First-principles data

According to r2SCAN, antifluorite Li2O has a formation energy of -2.0 eV/atom. When Li2O (Fm-3m) is measured, the formation enthalpy is -596 kJ/mol (298 K).
At the r2SCAN level, AuO6Y3 (P-1) (ISPIN = 1) shows a volume of 14 Å³/atom.
According to r²SCAN+rVV10, Bi2I3InO3 (Pmmn) has a formation energy of -1.2 eV/atom.
According to r2SCAN, HNaO (P6_3/mcm) has a magnetic moment of 0.0 μB/atom.
At the r2SCAN level, K5O4Tl (Pmmn) shows a magnetic moment of 0.0 μB/atom.
At the r²SCAN+rVV10 level, CsH3Mn (P6_3/mmc) shows a volume of 15 Å³/atom.
According to r²SCAN+rVV10, RbAsO2 (Pbcm) has a magnetic moment of 0.0 μB/atom.
At the HSE06 level, CdInKP2 (I-4m2) shows a computed least direct gap of 0.98 eV.
According to r2SCAN, BiCl2LaSr (P3m1) has a magnetic moment of 0.0 μB/atom.
According to r2SCAN, Fe2CoPdN (Pmma) has a magnetic moment of 1.6 μB/atom.
According to PBE, Al3Ba2La (P6_3/mmc) has a density of 4.38 g/cm³, an energy above competing phases of 177 meV/atom, a cohesive energy of 3.19 eV/atom and a states at Fermi level of 1.19 per eV per atom.
According to PBE, BBeTi (Cmcm) has a magnetic moment of 0.0 μB/atom.
According to HSE06, Ge3Mn2O8 (R-3m) has a computed band gap of 3.0 eV.
According to HSE06, Ba2ClFO (Cmme) has a computed band gap of 4.7 eV.
According to r2SCAN, BiCs2O6Ta (Fm-3m) has a magnetic moment of 0.0 μB/atom.
According to r2SCAN, BiCo2Te (P-6m2) has a self-consistent anisotropy field in r2SCAN of 41.9 T, a self-consistent magnetic hardness κ in r2SCAN of 7.04, a self-consistent bound on the energy product in r2SCAN of 35 kJ/m³ and a magnetisation μ0M in r2SCAN of 0.42 T.
At the r2SCAN level, KPt3AlO8 (R-3m) shows a density of 6.44 g/cm³ and a cohesive energy of 4.72 eV/atom.
At the PBE level, CoF4O2W (C2) shows a magnetic moment of 0.4 μB/atom.
At the r2SCAN level, Ce2Rh2In (P4/mbm) shows a volume of 22 Å³/atom.
According to an optimally tuned hybrid with spin-orbit coupling, vacancy-ordered double perovskite Br6PdRb2 has a computed band gap of 2.0 eV.
According to the Wannier-Mott model (on r²SCAN's masses and permittivity), Ga2SeS (P63mc) has a computed binding energy of the exciton that the optical gap counts of 0.04 eV.
At the r2SCAN level, AgCs2CuF5 (I4mm) shows a formation energy of -2.2 eV/atom.
According to PBE, LaSeI (P21/c) has a magnetic moment of 0.0 μB/atom.
According to r2SCAN, O6Pb2WZn (C2) has a magnetic moment of 0.0 μB/atom.
According to r²SCAN+rVV10, Y(OH)F2·H2O (Pnma) (orbitals: F H O Y) has a share of Y s at the top of a free layer's filled states of 0.0 %, a share of Y d at the top of a free layer's filled states of 2 %, a share of F s at the bottom of a free layer's empty states of 3 %, a share of F p at the bottom of a free layer's empty states of 1 %, a share of H s at the bottom of a free layer's empty states of 46 % and a share of O s at the bottom of a free layer's empty states of 14 %.
At the r²SCAN+U level, Cr2MoO8V (Imm2) shows a computed band gap of 0.2 eV.
According to r²SCAN+rVV10, FeRbSe2 (C2/c) has a bulk modulus of 20 GPa.
At the PBE level, Zr5Sn3N (P63/mcm) shows a magnetic moment of 0.0 μB/atom.
According to r²SCAN+rVV10, CsHg3Cl5 (Cmcm) has a magnetic moment of 0.0 μB/atom.
According to HSE06+D3, Br4ClCsLa2 (I4/mcm) has a volume of 31 Å³/atom.
According to r²SCAN+U, CaFe3O12Ti4 (Im-3) (remark: the magnetic order is undecided) has a largest atomic moment of 3.42 μB, a magnetisation of 0.67 T and a lead of parallel spins over the best other order of 0.0 meV per magnetic atom. Experiment gives it an ordered moment of 3.78 μB (for Fe, 1.5 K, neutron powder diffraction).
According to HSE06, BaCdOS (P6_3mc) has a computed least direct gap of 3.04 eV.